DFT results

RuSn (Pm-3m, no. 221) by r2SCAN+SOC → atomic volume 16.5 Å3/atom
WCo (Pmma), +1.5% biaxial strain in the (001) plane by r2SCAN meta-GGA → atomic volume 13.1 Å3/atom
h-BN (P63/mmc), at 4 GPa by GFN1-xTB (tight binding) → atomic volume 8.1 Å3/atom [measured: BN (P63/mmc) at ambient pressure: volume = 9.04 Å³/atom (diffraction)]
TiCu2Al (Fm-3m), +1.6% biaxial strain in the (001) plane by PET-OMat-S (machine-learned potential) → atomic volume 13.8 Å3/atom [measured: unstrained TiCu2Al (Fm-3m): volume = 13.66 Å³/atom (diffraction)]
Mg3Y2Lu (P4/mmm, no. 123) by rMS-RPBEl → atomic volume 27.5 Å3/atom
TaRu2 (P-6m2, no. 187) by DFT (PBEsol) → atomic volume 14.8 Å3/atom
NbMo4Si (Amm2, no. 38) by DFT (PBEsol) → atomic volume 15.1 Å3/atom
Y3AuCu2 (P4/mmm, no. 123) by r2SCAN+D3(BJ)+SOC → atomic volume 21.1 Å3/atom